| formula | symmetry | case | observed | theory | remark | result |
|---|---|---|---|---|---|---|
| N3 Nb2 Ti1 | I4/mmm, tetragonal | - | - | revTPSS | - | N(E) within ~0.2 eV of E_F 0.455 states/eV per atom |
| zinc-blende TaC | - | - | - | RPBE | - | theoretical bandgap 0.00 eV |
| Al7 Mo1 Rh3 W1 | P312, trigonal | - | - | GGA-PBE | - | mean atomic volume 14.9 Å³ per atom |
| Sn1 Ta1 Te4 | - | two-dimensional structure, in-plane strain: +2%, biaxial | - | RPBE+SOC | doubtful | N(E) within ~0.2 eV of E_F 0.336 states/eV per atom |
| Cu1 Li2 O2 | C2/c, monoclinic | ε = -1.5% along [100], all other strain components zero | - | LDA | - | N(E) within ~0.2 eV of E_F 0.562 states/eV per atom; strain energy 1.415 meV per atom |
| Au1 Cu1 Se4 V2 | P-6m2, hexagonal | - | - | SevenNet-l3i5 (machine-learned potential) | - | mean atomic volume 19.7 Å³ per atom |
| Ge1 Sn1 | P63mc, hexagonal | - | - | GGA-PBEsol | - | ΔE (vs. I-4m2 phase) -61.99 meV per atom |
| Ge1 Ta1 | F-43m, cubic | - | - | SevenNet-0 (machine-learned potential) | without LO-TO splitting | highest phonon wavenumber at q = 0 (without LO–TO splitting) 264 cm^-1 |
| In3 N4 Sc1 | Pm, monoclinic | - | - | LDA | doubtful: it includes the strain energy of another functional's geometry | formation energy per atom -0.60 eV/atom |
| RuWO5 | Amm2 | - | - | r²SCAN | - | formation energy per atom -1.71 eV/atom |
| Al1 Co1 Cu2 | P4mm, tetragonal | - | - | EAM (force field) | doubtful: it relaxed to a cell whose proportions differ from the given one's by over 8% | mean atomic volume 12.8 Å³ per atom |
| LiInCo2O4 | C2/m | - | - | GGA-PBEsol | - | net magnetization 0.75 Bohr magnetons per atom |
| FeCl3 | - | sheet | - | HSE06 | - | valence band maximum below the vacuum level 8.66 eV |
| Ge1 Ni8 Si7 | Cm, monoclinic | - | - | MACE-MPA-0 (machine-learned potential) | - | mean atomic volume 12.3 Å³ per atom |
| N1 Tc1 | P63/mmc, hexagonal | +1.2% biaxial strain parallel to (0001) | - | CHGNet 0.3.0 (machine-learned potential) | - | mean atomic volume 9.9 Å³ per atom |
| Fe1 Pd1 | Pm-3m, cubic | keeping the CoFe lattice | unstrained Fe0.5Pd0.5 (alloy, Fm-3m): saturation moment per atom = 1.586 μB | GGA-PBEsol | - | net magnetization 1.57 Bohr magnetons per atom |
| Cd1 Mn1 S1 Se1 | Cm, monoclinic | - | - | GGA-PBEsol | - | net magnetization 1.25 Bohr magnetons per atom |
| Pt1 S2 | - | two-dimensional structure, in-plane strain: +2%, biaxial | - | GGA-PBE | - | theoretical bandgap 1.63 eV |
| Al1 B1 Ga2 Sb4 | Pm, monoclinic | - | - | MACE-MPA-0 (machine-learned potential) | - | min. optical phonon freq. at Γ (imag. as negative) 44.73 cm^-1 |
| CoNiCu | P3m1 | -0.8% uniaxial strain along [11-20] | - | EAM (force field) | - | strain energy 0.452 meV per atom; stress along the uniaxial loading direction (positive for tension) -1.640 GPa |
| Al1 Bi1 Ga1 Sb1 | Pmm2, orthorhombic | - | - | rSCAN | - | formation energy per atom -0.12 eV/atom |
| SnO | Fm-3m | - | SnO (tetragonal, P4/nmm): formation enthalpy = -286 kJ/mol | vdW-DF-cx | - | formation energy per atom -1.07 eV/atom |
| Al1 N5 Y4 | R-3m, rhombohedral | - | - | MACE-MPA-0 (machine-learned potential) | - | bulk modulus 167 GPa |
| S3 Sb4 Se3 | Pm, monoclinic | ε = +1% along [010], all other strain components zero | - | PBE+D3(BJ) | - | CBM effective mass 0.46 mₑ |
| Br1 C1 Y1 | - | two-dimensional structure | - | r²SCAN | - | E_vac − E_F 4.55 eV |
| Ga1 Ge1 In1 Te4 | I-4m2, tetragonal | - | - | MACE-MPA-0 (machine-learned potential) | without LO-TO splitting | highest phonon wavenumber at q = 0 (without LO–TO splitting) 155 cm^-1 |
| Ge1 Hf2 O8 Si1 | Pm, monoclinic | - | - | HSE06@PBE | - | theoretical direct band gap 4.469 eV |
| NaY2Zn8In | Pmm2 | +1.6% uniaxial strain along [001] | - | CHGNet 0.3.0 (machine-learned potential) | - | strain energy 0.439 meV per atom; stress along the uniaxial loading direction (positive for tension) 0.448 GPa |
| Ge2 Pb3 Te5 | R-3m, rhombohedral | +2% biaxial strain parallel to (10-10) | - | LDA | doubtful: the gap is so narrow that the bands may be inverted | harmonic mean of the directional hole effective masses 0.090 mₑ |
| ZrGe3O8 | C222 | - | - | GGA-PBEsol | - | ρ_calc 5.281 g/cm3; nearest-neighbor distance averaged over all atoms 1.911 Å; a 5.345 Å; b-axis lattice constant 9.593 Å; lattice constant c 5.361 Å; mean distance between the germanium site and the 6 closest atoms 1.917 Å |
| O4 Si1 Sn1 | Cmmm, orthorhombic | - | - | GW (G₀W₀@PBE) | - | theoretical bandgap 4.19 eV |
| Al1 Ga2 In2 Sb5 | R3m, rhombohedral | +0.75% biaxial strain parallel to (0001) | - | GGA-PBE | - | lattice strain Δd/d_0 of the (0001) planes -0.395 % |